{"formula": "Ba2AgAuSb2", "sg": "No. 7", "case": "uniaxial [100] strain of -0.5%", "xc": "SevenNet-0 (machine-learned potential)", "volume per atom [Å3/atom]": 32.7}
{"formula": "SnSi7", "sg": "No. 146", "case": "+4.5% (0001) biaxial strain", "xc": "MS2", "volume per atom [Å3/atom]": 20.6}
{"formula": "In4N3Sb", "sg": "R3m", "xc": "DFT (r2SCAN)", "volume per atom [Å3/atom]": 19.9}
{"formula": "Mg3Hg5S5Te3", "sg": "No. 156", "xc": "DFT (PBEsol)", "volume per atom [Å3/atom]": 27.7}
{"formula": "TiPt4Al3", "sg": "No. 139", "xc": "MACE-MPA-0 (machine-learned potential)", "volume per atom [Å3/atom]": 15.1}
{"formula": "cubic zinc telluride", "case": "+2.25% (111) biaxial strain", "observed": "unstrained ZnTe (F-43m): volume 28.22 Å³/atom (diffraction)", "xc": "Stillinger-Weber (force field)", "volume per atom [Å3/atom]": 29.1}
{"formula": "Sc2InYN4", "sg": "No. 99", "xc": "hybrid DFT (HSE06)", "volume per atom [Å3/atom]": 12.5}
{"formula": "VTiSiC3", "sg": "No. 156", "case": "at p = 1.5 GPa", "xc": "DFT (r2SCAN)", "volume per atom [Å3/atom]": 11.5}
{"formula": "GaAlSTe2", "sg": "No. 9", "xc": "DFT (PBEsol)", "volume per atom [Å3/atom]": 28.2}
{"formula": "Sr3Zn3BiAs2H3", "sg": "No. 146", "case": "at p = 5 GPa", "xc": "hybrid DFT (HSE06)", "volume per atom [Å3/atom]": 18.3}
{"formula": "BaIBr", "sg": "F-43m", "xc": "HSE06+D3", "volume per atom [Å3/atom]": 42.6}
{"formula": "Pt2ZnB", "sg": "No. 74", "xc": "DFT (r2SCAN)", "volume per atom [Å3/atom]": 14.2}